{"compound": "W2BeB", "space_group": "Amm2", "method": "DFT-PBE", "E_f [eV per atom]": -0.4}
{"compound": "Ni2SeBr2", "space_group": "P-3m1", "method": "r²SCAN+rVV10", "largest atomic magnetic moment [Bohr magnetons]": 1.34, "magnetization [T]": 0.00, "energy gain of the FM state over the most stable alternative spin configuration [meV per magnetic atom]": -233}
{"compound": "YPO4·H2O", "space_group": "P32", "method": "r²SCAN+rVV10", "density [g cm⁻³]": 3.83, "decomposition energy (negative if stable) [meV per atom]": 27, "crystal binding energy relative to isolated atoms [eV per atom]": 5.54}
{"compound": "TaON", "space_group": "P21/m", "measured": "TaON (P21/c): volume 10.76 Å³/atom (diffraction)", "method": "DFT (r2SCAN)", "V/N [Å^3/atom]": 11}
{"compound": "Mn2Rh4PbGe", "space_group": "P4/nmm", "method": "DFT (r2SCAN)", "largest atomic magnetic moment [Bohr magnetons]": 4.05, "magnetization [T]": 0.88, "unsigned degree of spin polarisation at E_F [%]": 8, "energy gain of the FM state over the most stable alternative spin configuration [meV per magnetic atom]": 5}
{"compound": "La2NiH6", "space_group": "P3m1", "method": "DFT (r2SCAN)", "V/N [Å^3/atom]": 13}
{"compound": "Fr2AgTaS4", "space_group": "Fddd", "method": "r²SCAN+rVV10", "magnetic moment per atom [μB per atom]": 0.0}
{"compound": "SrGa2Te4", "space_group": "Cccm", "measured": "SrGa2Te4 (I4/mcm): band gap 0.93 eV (powder, 295 K, diffuse reflectance)", "method": "hybrid DFT (HSE06)", "computed minimum direct band gap [eV]": 1.23}
{"compound": "nickel difluoride", "space_group": "R-3m", "measured": "NiF2 (P42/mnm): band gap 9.0 eV", "method": "hybrid DFT (HSE06)", "computed minimum direct band gap [eV]": 6.29}
{"compound": "TiFe2As", "space_group": "I4/mmm", "method": "DFT-PBE", "magnetic moment per atom [μB per atom]": 0.0}
{"compound": "WMoOBr3Cl4", "space_group": "P1", "method": "r²SCAN+rVV10", "magnetic moment per atom [μB per atom]": 0.3}
{"compound": "Ba2SnP4", "space_group": "I-42d", "method": "DFT (r2SCAN)", "V/N [Å^3/atom]": 29}